Simulation summary

MACE-MPA-0 (machine-learned potential) gives TiHf<sub>2</sub>GeO<sub>8</sub> (P2, #3) a volume of 13 Å³ per atom.

PBE+D3(BJ) gives the (010) facet of Al<sub>3</sub>Ga<sub>2</sub>Sb<sub>5</sub> (Cm, #8) (6.6 Å film) an electron affinity of 4.8 eV.

GGA-PBEsol gives the Sn<sub>i</sub><sup>×</sup> defect in α-Sn (Fd-3m, #227) (32-atom cell) a density of states within about 0.4 eV of the Fermi level of 0.152 states/eV per atom.

GGA-PBEsol gives the (10-10) facet of ScAuO<sub>2</sub> (P6<sub>3</sub>/mmc, #194) (11.2 Å film) an electron affinity of 3.3 eV.

PBE0@PBE gives the (100) facet of stishovite (SiO<sub>2</sub>) (8.5 Å film) an electron affinity of 3.2 eV. Measurements on SiO2 (amorphous) find an electron affinity of 0.9 eV (300 K, approximate).

GGA-PBEsol gives Zn<sub>3</sub>SO<sub>2</sub> (Cmc2<sub>1</sub>, #36) a volume of 14 Å³ per atom.

PBE+D3(BJ) gives the Al<sub>Ti</sub> defect in TiZrTe<sub>4</sub> (P2/m, #10) (1 in 4) a substitution energy of 1.7 eV.

GGA-PBEsol gives the Hg<sub>In</sub> defect in InBP<sub>2</sub> (R3m, #160) (1 in 7) a lattice constant a of 3.585 Å, a lattice constant c of 18.98 Å, a mean distance from the doped site to its 4 nearest neighbours of 2.458 Å and a change in volume per atom of -1.439 %.

HSEsol gives the Bi<sub>Te</sub> defect (site 6 of 6) in Mo<sub>2</sub>SeTe<sub>3</sub> (P3m1, #156) (1 in 18) a calculated widest gap near the Fermi level of 0.406 eV, a calculated gap between filled and empty levels of 0.000 eV and a largest spin moment on one atom of 0.168 μB.

r²SCAN predicts that Ag substituting for Zn in NiZnSn2 (P-3m1) (under -2% of biaxial strain in the (0001) plane, 16.7% Ag) has a density of states within about 0.4 eV of the Fermi level of 0.351 states/eV per atom.

SevenNet-l3i5 (machine-learned potential) predicts that zinc-blende InSb (F-43m) has a volume of 37 Å³ per atom. Experiment gives InSb (F-43m) a volume of 33.98 Å³/atom (diffraction).

PBE+D3(BJ) predicts that the (111) facet of cuprite (Cu<sub>2</sub>O) (9.8 Å film) has an electron affinity of 4.3 eV. As measured, Cu2O (Pn-3m) has an electron affinity of 3.1 eV (approximate value).

PET-OMAD-S (machine-learned potential) gives Ti<sub>2</sub>ZrN<sub>3</sub> (Immm, #71) a shear modulus (Hill average) of 140.0 GPa, a Young's modulus (Hill average) of 355.6 GPa, a Poisson's ratio (Hill average) of 0.270, a longitudinal speed of sound in a polycrystal of 8.451 km/s, a transverse speed of sound in a polycrystal of 4.744 km/s and an elastic Debye temperature of 725.0 K.

DFT-LDA predicts that the (11-20) surface of ScZnAlO4 (R3m) (4.8 Å film) has a calculated smallest direct gap of 2.980 eV.

HSEsol predicts that the (0001) facet of hexagonal Y<sub>2</sub>O<sub>3</sub> (P-3m1, #164) (5.8 Å film) has a calculated band gap of 5.3 eV. Measurements on bulk Y2O3 (Ia-3) find a band gap of 5.6 eV (approximate value).

GGA-PBEsol predicts that the V<sub>As</sub><sup>×</sup> defect (site 4 of 4) in AlGa<sub>3</sub>As<sub>4</sub> (P3m1, #156) (32-atom cell) (remark: doubtful) has a net spin moment of the cell of 0.206 μB and a largest spin moment on one atom of 0.017 μB.

DFT-LDA gives AlGa<sub>5</sub>SbAs<sub>5</sub> (P2, #3) (remark: doubtful: the gap is so narrow that the bands may be inverted) a mean electron mass of 0.02 electron masses.

GGA-PBE gives the (010) surface of monoclinic ZrO2 (P21/c) (5.2 Å film) an electron affinity of 1.7 eV. Experiment gives ZrO2 (phase not stated) an electron affinity of 2.07 eV.

HSE06@PBE predicts that the (010) facet of SrCl<sub>2</sub> (Pnnm, #58) (10.0 Å film) has an electron affinity of 2.1 eV.

LAK gives the (010) facet of GaIn<sub>2</sub>Sb<sub>3</sub> (Imm2, #44) (20.3 Å film) (remark: doubtful: it includes the strain energy of another functional's geometry) a surface energy of 0.5 J/m².

GGA-PBE predicts that a (001) surface slab of PdCo<sub>2</sub> (about 12 Å thick ({110} on the underlying cubic axes), with Ni for the outermost Co) has a net moment of 1.1 μB per atom.

GGA-PBE predicts that the N<sub>i</sub><sup>×</sup> defect in Nb<sub>2</sub>Ta<sub>3</sub>C<sub>5</sub> (C2/m, #12) (30-atom cell, from the pure elements) (remark: doubtful: it includes the strain energy of another functional's geometry) has a defect formation energy of 4.2 eV.

GGA-PBEsol gives the (11-20) surface of PbSb2O6-type CaSb2O6 (P-31m) (10.5 Å film) an electron affinity of 5.4 eV.

GGA-PBEsol gives L10 AuCu (P4/mmm) a density of states within about 0.4 eV of the Fermi level of 0.300 states/eV per atom.

GGA-PBE predicts that O substituting for C in ScTaC2 (R-3m) (1 in 14) has a lattice constant a of 3.202 Å, a lattice constant c of 15.92 Å, a mean distance from the doped site to its 6 nearest neighbours of 2.335 Å and a change in volume per atom of 0.080 %.

r²SCAN predicts that a (11-20) film of CsRbI2 (about 11 Å thick ({110} on the underlying cubic axes)) has a calculated smallest direct gap of 4.087 eV.

PBE+D3(BJ) predicts that the (11-20) facet of Zn<sub>3</sub>S<sub>2</sub>Se (P3m1, #156) (7.7 Å film) has an electron affinity of 3.6 eV.

PET-OMat-S (machine-learned potential) gives the (10-10) facet of β-Pt<sub>2</sub>Si (16.9 Å film) a surface energy of 1.4 J/m².

PET-OMAD-S (machine-learned potential) predicts that ScGe<sub>2</sub>SbSe<sub>5</sub> (P3m1, #156) (remark: doubtful: it includes the strain energy of another functional's geometry) has an energy of formation of -0.6 eV per atom.

DFT-LDA gives the (010) facet of Ga<sub>2</sub>In<sub>3</sub>P<sub>3</sub>As<sub>2</sub> (Imm2, #44) (8.1 Å film) an electron affinity of 4.3 eV.

SevenNet-0 (machine-learned potential) predicts that TiNbGe2Si2 (C2) has an energy of formation of -0.5 eV per atom.

DFT-LDA predicts that Ni2ZnCu (Fm-3m) has a volume of 11 Å³ per atom.